At the HSE06 hybrid DFT level, Li2BaSnS4 (space group I-42m) shows a theoretical minimum direct energy gap of 3.59 eV. As measured, it has a band gap of 3.07 eV (tetragonal).

At the HSE06 hybrid DFT level, Sb$_{2}$O$_{3}$(TeO$_{3}$) (space group P2$_{1}$) shows a theoretical minimum direct energy gap of 4.44 eV.

At the HSE06 hybrid DFT level, K$_{2}$Pb$_{2}$O$_{3}$ (space group I2$_{1}$3) shows a theoretical minimum direct energy gap of 2.45 eV.

At the HSE06 hybrid DFT level, Bi$_{2}$ScO$_{4}$Br (space group P4/mmm) shows a theoretical minimum direct energy gap of 2.93 eV.

According to HSE06 hybrid DFT, hexagonal Y$_{2}$O$_{2}$S has a theoretical minimum direct energy gap of 4.39 eV.

According to HSE06 hybrid DFT, BaSrTi$_{2}$O$_{6}$ (space group Cm) has a theoretical minimum direct energy gap of 4.12 eV and a mass density of 5.59 g/cm3. In experiments on BaSrTi2O6 (alloy, Pm-3m), the smallest direct gap is 3.96 eV (film, optical transmittance).

According to HSE06 hybrid DFT, Sr$_{7}$Cl$_{2}$F$_{12}$ (space group P$\bar{6}$) has a theoretical minimum direct energy gap of 8.03 eV.

According to HSE06 hybrid DFT, ArAs$_{2}$ (space group P6$_{3}$/mmc) has a theoretical minimum direct energy gap of 2.77 eV.

At the HSE06 hybrid DFT level, Li$_{2}$CuNbSe$_{4}$ (space group P$\bar{4}$2m) shows a theoretical minimum direct energy gap of 2.91 eV.

According to HSE06 hybrid DFT, YNiSb (space group F$\bar{4}$3m) has a theoretical minimum direct energy gap of 1.53 eV and a bandgap calculated with spin–orbit coupling (SOC) of 0.39 eV.

At the r2SCAN+rVV10 level, K$_{2}$LiAlP$_{2}$ (space group Ibam) shows a theoretical minimum direct energy gap of 2.63 eV.

At the HSE06 hybrid DFT level, AgLaBaCl6 (space group No. 143) shows a theoretical minimum direct energy gap of 5.44 eV.

According to HSE06 hybrid DFT, Pb2ZnTeO6 (space group Fm-3m) has a theoretical minimum direct energy gap of 3.13 eV.

At the r2SCAN+rVV10 level, K2ZnTiSe4 (space group I-4) shows a theoretical minimum direct energy gap of 1.83 eV.

At the HSE06 hybrid DFT level, NaLi$_{2}$F$_{3}$ (space group P$\bar{6}$2m) shows a theoretical minimum direct energy gap of 8.36 eV.

According to r2SCAN meta-GGA, CdZn$_{2}$TeO$_{6}$ (space group R3) has a theoretical minimum direct energy gap of 1.73 eV.

At the HSE06 hybrid DFT level, NaVO$_{3}$ (space group R$\bar{3}$) shows a theoretical minimum direct energy gap of 4.09 eV. When NaVO3 (C2/c) is measured, the band gap is 3.1 eV (powder, 295 K, diffuse reflectance).

According to r2SCAN+rVV10, PdPtP$_{4}$ (space group P2$_{1}$/c) has a theoretical minimum direct energy gap of 1.04 eV.

At the HSE06 hybrid DFT level, CuGe$_{2}$ICl$_{2}$ (space group P$\bar{3}$m1) shows a theoretical minimum direct energy gap of 0.05 eV.

At the HSE06 hybrid DFT level, spinel ZnSc$_{2}$O$_{4}$ shows a theoretical minimum direct energy gap of 4.88 eV.

According to HSE06 hybrid DFT, Ca$_{5}$Sb$_{3}$H (space group P6$_{3}$/mcm) (spin-unpolarized) has a theoretical minimum direct energy gap of 0.49 eV and a mass density of 3.90 g/cm3.

At the HSE06 hybrid DFT level, chalcopyrite-type ZnSnSb$_{2}$ shows a theoretical minimum direct energy gap of 0.49 eV, a mass density of 5.61 g/cm3 and an energy relative to competing phases of -40 meV/atom. In the lab, it shows a band gap of 0.4 eV and a density of 5.752 g/cm³ (chalcopyrite, X-ray).

According to HSE06 hybrid DFT, NaCuTe (space group P4/nmm) has a theoretical minimum direct energy gap of 1.64 eV, a mass density of 5.16 g/cm3 and an energy relative to competing phases of 8 meV/atom.

According to r2SCAN meta-GGA, BiMgO$_{2}$Cl (space group Cmcm) has a theoretical minimum direct energy gap of 4.33 eV.